Simulation summary

trigonal CdHgS2 (space group P3m1) was studied in r²SCAN, where its volume equals 25.7 Å³ per atom.
Within MACE-MPA-0 (machine-learned potential), KRhSe2 (space group R-3m) is found to have a volume of 23.7 Å³ per atom.
cubic PtRb2 (space group Fm-3m) was studied in DFT-LDA, where its volume equals 36.0 Å³ per atom.
tetragonal Cu3MoTi4 (space group P4/mmm) was studied in SevenNet-l3i5 (machine-learned potential), where its volume equals 15.0 Å³ per atom.
orthorhombic AgNbSe3 (space group Cmcm) was studied in HSE, where its volume equals 21.4 Å³ per atom.
Within HSE, tetragonal AuPt2Zn3 (space group P4/mmm) (at 3 GPa) is found to have a volume of 14.6 Å³ per atom.
Within MACE-MPA-0 (machine-learned potential), tetragonal CuHfTi (space group P4/nmm) is found to have a volume of 17.2 Å³ per atom.
Within MACE-MPA-0 (machine-learned potential), tetragonal Co2RhTi (space group I4/mmm) (at 4.5 GPa) is found to have a volume of 12.4 Å³ per atom.
Within HSE06+D3(BJ), CdI2-type hafnium ditelluride (at 0.5 GPa) is found to have a volume of 27.7 Å³ per atom.
rhombohedral Al4InN2P3 (space group R3m) was studied in HSE, where its volume equals 17.2 Å³ per atom.
Within MACE-MPA-0 (machine-learned potential), TiSiO4 (space group I-4m2) is found to have a volume of 10.3 Å³ per atom.
tetragonal Ag2CdSe4 (space group I41/a) was studied in r²SCAN+rVV10 (remark: doubtful: the cell's symmetry or starting geometry may have kept it from a lower structure), where its volume equals 22.6 Å³ per atom.
Experimentally, unstrained Sn (Fd-3m) has a volume of 34.19 Å³/atom (diffraction). alpha-tin (space group Fd-3m) (-1% biaxial strain in the (110) plane) was studied in mBEEF, where its volume equals 34.7 Å³ per atom.
K2Pd3Se4 (space group Fmmm) was studied in GGA-PBEsol, where its volume equals 24.9 Å³ per atom.
Within r²SCAN, tetragonal CuGa4InTe8 (space group P-42m) is found to have a volume of 31.3 Å³ per atom.
orthorhombic Cu2S3Si (space group Cmc21) (+2% uniaxial strain along [100]) was studied in DFT-LDA, where its volume equals 16.8 Å³ per atom.